Au3In2Ga in Cmcm by DFT (r2SCAN) → compression modulus 81 GPa
CrLi2F6 in #136 by hybrid DFT (HSE06) → highest zone-centre vibrational wavenumber from HSE06, excluding the LO shift 717 cm-1, band strength A of the most intense infrared absorption with the HSE06 hybrid functional 1115 km/mol per formula unit, ΣI_IR/V (all modes, HSE06) 38.27 km/mol per Å³, fraction of the total IR intensity in the strongest line (HSE06) 31 %, frequency ω of the mode with the highest IR intensity at the HSE06 level 570 cm-1
ZnCrP2O7 in P21/c, temperature: 300, grain: 50 by Boltzmann equation in r2SCAN+U → mean relative phonon linewidth at 300 K (BTE, r2SCAN+U) 2.90 %, κ_C/(κ_P + κ_C) at T = 300 K (r2SCAN+U phonon BTE) 27.00 %
CoSmGe in #62 by DFT (r2SCAN) (remark: 4f moments left out) → magnetic moment 0.00 μB per atom
Sr3B2N4 in Pm-3m by strained cells' stresses (r2SCAN+rVV10) → P-wave modulus (AMSET input) 131 GPa
ScNbPd2Sn2 in R3m by DFT (r2SCAN) → compression modulus 126 GPa
LiNbO3-type MgTiO3 in R3c by DFT (r2SCAN) → volume per atom 10.2 Å³/atom; vs experimental value: MgTiO3 (R-3): volume = 10.26 Å³/atom (diffraction)
B-type scandia in #12 by r2SCAN, of the electrons alone, at long wavelengths → n_max − n_min 0.052, real part of the refractive index 2.151; vs experimental value: Sc2O3 (Ia-3): refractive index = 1.9943 (single crystal, at 589.3 nm, small-prism refractometry)